{"compound": "ordered Cd0.2Mg0.8O", "space_group": "I-4m2", "method": "DFT (r2SCAN)", "static dielectric constant": 6.5}
{"compound": "B1 indium arsenide", "system": "-1% biaxial strain in the (001) plane", "method": "hybrid DFT (HSE06)", "lowest optical phonon at the zone centre (negative if imaginary) [cm⁻¹]": 96.78}
{"compound": "Ba8SiGe3O16", "space_group": "Pm", "method": "r2SCAN+rVV10", "energy of mixing from Ba2SiO4 and Ba2GeO4 in the Pnma structure [meV/atom]": 1.859}
{"compound": "BaAs2", "space_group": "C2/c", "method": "hybrid DFT (HSE06)", "remark": "without LO-TO splitting", "highest zone-center phonon frequency [cm-1]": 142}
{"compound": "α-silicon nitride", "method": "r2SCAN+D3(BJ)-ATM", "computed band gap [eV]": 5.34, "experiment": "optical gap = 5.6 eV (powder, diffuse reflectance edge)"}
{"compound": "NaMg4PAs2", "space_group": "P4/mmm", "method": "DFT-PBEsol", "formation energy [eV/atom]": -0.54}
{"compound": "Sr2Ru4Si2AsP", "space_group": "Amm2", "system": "-3% uniaxial strain along [010]", "method": "DFT-PBEsol", "lowest optical phonon at the zone centre (negative if imaginary) [cm⁻¹]": 117.1}
{"compound": "Ni2AgSn", "space_group": "P63/mmc", "system": "on the lattice of Ni2InSn", "method": "hybrid DFT (HSE06)", "computed band gap [eV]": 0.00}
{"compound": "β-HgS", "space_group": "F-43m", "system": "-0.5% uniaxial strain along [001]", "method": "hybrid DFT (HSE06)", "computed band gap [eV]": 0.40, "experiment": "HgS (F-43m): optical gap = 0.54 eV (film, absorption edge from transmission and reflection)"}
{"compound": "Al2NP", "space_group": "Pmn21", "method": "PET-MAD-S 1.6 (machine-learned potential)", "formation energy [eV/atom]": -0.88}
{"compound": "K2FeGeTe4", "space_group": "I-42m", "method": "PBEsol+SOC", "net magnetic moment [μB/atom]": 0.50}
{"compound": "Zn3NCl2I", "space_group": "Pm", "method": "DFT-PBEsol", "remark": "without LO-TO splitting", "highest zone-center phonon frequency [cm-1]": 592}
{"compound": "WNbMoAl", "space_group": "P4mm", "method": "DFT-PBEsol", "bulk modulus [GPa]": 210}
{"compound": "TiRhCu2", "space_group": "I4/mmm", "method": "OFR2", "volume [Å³/atom]": 12.8}
{"compound": "Fe7Pd", "space_group": "Im-3m", "method": "LAK", "density of states within about 0.2 eV of the Fermi level [states/eV per atom]": 0.621, "spin polarisation near the Fermi level [%]": -63.99, "largest spin moment on one atom [μB]": 3.072}
{"compound": "MnCu8", "space_group": "I4/mmm", "system": "on the lattice of MnPt8", "method": "r2SCAN+rVV10", "density of states within about 0.2 eV of the Fermi level [states/eV per atom]": 0.372, "spin polarisation near the Fermi level [%]": -10.79, "largest spin moment on one atom [μB]": 4.419}
{"compound": "Ba2InPO6", "space_group": "Fm-3m", "system": "+2.25% biaxial strain in the (001) plane, other dimensions held", "method": "DFT (r2SCAN)", "remark": "without LO-TO splitting", "highest zone-center phonon frequency [cm-1]": 695}
{"compound": "Fr3CsAt4", "space_group": "Im-3m", "method": "DFT-PBEsol", "formation energy [eV/atom]": -1.47}
{"compound": "Li2BaSnTe2Se2", "space_group": "Fmm2", "method": "PET-OMat-S (machine-learned potential)", "volume [Å³/atom]": 31.1}
{"compound": "Ta2ZnAl", "space_group": "I4/mmm", "system": "on the lattice of Ta2AuAl", "method": "DFT (r2SCAN)", "remark": "doubtful", "mean Fermi velocity [10⁵ m/s]": 5.700, "Drude plasma energy (along c) [eV]": 4.373, "resistivity times mean free path, ρλ (along c) [10⁻¹⁶ Ω m²]": 15.77}
{"compound": "HfTiSe2Te2", "space_group": "P-3m1", "system": "+1% uniaxial strain along [11-20]", "method": "HSE06+D3(BJ)", "density of states within about 0.2 eV of the Fermi level [states/eV per atom]": 0.286, "energy relative to the unstrained cell [meV/atom]": 0.807, "uniaxial stress, positive in tension [GPa]": 1.082}
{"compound": "NiZnGe", "space_group": "Pmmm", "method": "SevenNet-0 (machine-learned potential)", "lowest optical phonon at the zone centre (negative if imaginary) [cm⁻¹]": 47.97}
{"compound": "Fe6BSi2", "space_group": "P-62m", "method": "MACE-MPA-0 (machine-learned potential)", "formation energy [eV/atom]": -0.32}
{"compound": "TaNbCN", "space_group": "P-6m2", "method": "MS1", "formation energy [eV/atom]": -0.64}
{"compound": "Mg3MnFe2Pt6", "space_group": "Cmmm", "method": "PBEsol+SOC", "remark": "not the ground state", "computed band gap [eV]": 0.00}
{"compound": "ScInAl2N4", "space_group": "R-3m", "method": "SOGGA", "elastic Debye temperature [K]": 794.9}
{"compound": "NbGe", "space_group": "P63/mmc", "method": "hybrid DFT (HSE06)", "density of states within about 0.2 eV of the Fermi level [states/eV per atom]": 0.812, "mean Fermi velocity [10⁵ m/s]": 4.447}
{"compound": "CsRbLiRhBr6", "space_group": "P3m1", "system": "+3% biaxial strain in the (11-20) plane", "method": "AM05", "computed band gap [eV]": 1.46}
{"compound": "CsK2RbAu2P2", "space_group": "Pm", "method": "DFT-PBEsol", "remark": "doubtful", "mean electronic relative permittivity": 7.118, "long-wavelength refractive index (mean over directions)": 2.668}
{"compound": "Ca2AgIn", "space_group": "P4/mmm", "method": "hybrid DFT (HSE06)", "density of states within about 0.2 eV of the Fermi level [states/eV per atom]": 0.592}
{"compound": "ordered Cs0.5K1.5Te", "space_group": "P-4m2", "method": "PET-MAD-S 1.6 (machine-learned potential)", "bulk modulus [GPa]": 13}
{"compound": "L21 Co2FeSi", "system": "-3.6% uniaxial strain along [001]", "method": "hybrid DFT (HSE06)", "lowest optical phonon at the zone centre (negative if imaginary) [cm⁻¹]": 254.7}